formula; symmetry; case; functional; remark; result; expt.
Co6HfZr2Si6; C2/m; -; PBE; -; "shortest Co–X distance (X in the first shell) 2.235 Å; longest Co–neighbour distance in the first coordination sphere 2.247 Å"; -
Ge1 Pd1 W1; P6̄2m; -; r²SCAN; -; density of electronic states g(E) within roughly 0.2 eV on either side of the Fermi level 0.641 states/eV per atom; -
ordered Ge₀.₂₅Si₀.₇₅O₂; Cmmm; under biaxial strain of +1.6% in the (001) plane, other dimensions fixed; PBEsol; -; "mean nearest-neighbour distance 1.788 Å; shortest Si–X distance (X in the first shell) 1.771 Å; longest Si–neighbour distance in the first coordination sphere 1.888 Å"; -
ordered In₀.₅Al₀.₅BP₂; Amm2; -; AM05; -; theoretical minimum direct energy gap 0.333 eV; -
Ga1 Ge1 Sc1 Se4; I4̄m2; -; PET-OMat-S (machine-learned potential); -; lowest zone-center optical phonon frequency (negative if imaginary) -62.13 cm⁻¹; -
Eu1 Nb4 O12 Sr1; Amm2; -; PBE+U; -; total magnetic moment per atom 0.39 μ_B/atom; -
ordered CuCl₀.₂₅I₀.₇₅; Cm; shear strain of +5.4% between the [001] and [010] directions; GFN1-xTB (tight binding); -; "directionally averaged hole effective mass (harmonic mean) 1.239 m_e; strain energy 3.960 meV atom⁻¹; τ_shear 0.854 GPa"; -
RbAuSe; Cmcm; +1.5% shear strain between [001] and [010]; PBEsol; doubtful: it relaxed to a cell whose proportions differ from the given one's by over 8%; "strain energy 0.382 meV atom⁻¹; τ_shear 0.262 GPa"; -
corundum-type In₂O₃; R3̄c; -2% biaxial strain parallel to (0001); PBEsol; -; mean atomic volume 12.5 Å³ per atom; unstrained In2O3 (R-3c): volume 12.61 Å³/atom (diffraction)
C3 Ge1 Si2; P6₃mc; -1.6% biaxial strain parallel to (112̄0); GFN1-xTB (tight binding); -; "directionally averaged hole effective mass (harmonic mean) 1.255 m_e; strain energy 7.978 meV atom⁻¹; mean in-plane stress σ∥ (positive = tensile) -6.991 GPa"; -
TiMoS4; P-6m2; +1.5% uniaxial strain along [1-100]; LDA; -; mean atomic volume 17.4 Å³ per atom; -
Bi2 Fe1 O6 Ru1; C2/m; -; PBE; -; "unit-cell parameter a 5.826 Å; lattice parameter b 5.413 Å; unit-cell edge length c 8.126 Å; density 8.694 g/cm^3; mean nearest-neighbour distance 2.037 Å; lattice angle β of the conventional cell 90.29 °"; -
B1 N2 Sc1; P6̄m2; at the lattice parameters of AlBN₂; r²SCAN; -; "density of electronic states g(E) within roughly 0.2 eV on either side of the Fermi level 0.386 states/eV per atom; Fermi velocity averaged over the Fermi surface 2.500 10⁵ m/s"; -
Ge1 Sb2 Se4; R3m; -; PBE; -; theoretical bandgap 0.26 eV; -
NbCrC; P3m1; -; SevenNet-l3i5 (machine-learned potential); without LO-TO splitting; ω_max(Γ) 561 cm⁻¹; -
GeSi2N4; I-42d; -; HSE06@PBE; -; theoretical bandgap 4.60 eV; -
Hf1 S3 Se1 Sn1; P3m1; +2.4% [11̄00] uniaxial strain, lateral dimensions fixed; optB88-vdW; -; electron effective mass 0.48 m_e; -
Cd3 S5 Se1 Zn3; Cm; +0.5% biaxial strain parallel to (001); PBEsol; -; theoretical minimum direct energy gap 1.222 eV; -
Ge1 O6 Ti2; C2; -; PBEsol; -; mean atomic volume 16.7 Å³ per atom; -
O6 Sn1 Sr1 Zr2; P4/mmm; -; GW (G₀W₀@PBE); -; theoretical minimum direct energy gap 3.854 eV; -
Ge1 Si1 Ta1; Fdd2; +1% [100] uniaxial strain; SCAN; -; density of electronic states g(E) within roughly 0.2 eV on either side of the Fermi level 0.277 states/eV per atom; -
C1 Mg1 Se1 Sn1; R3m; -1.6% [112̄0] uniaxial strain; RPBE; -; "strain energy 1.231 meV atom⁻¹; tension-positive uniaxial stress -1.093 GPa"; -
ordered InTe₀.₅Se₀.₅; P6̄m2; +1.5% biaxial strain parallel to (0001); HSE06; -; theoretical minimum direct energy gap 0.431 eV; -
Mo1 Te2; -; nanosheet, uniaxial strain εyy = +1.5%, y in-plane and ⊥ shortest lattice vector; PBEsol; -; VBM depth below vacuum 4.93 eV; -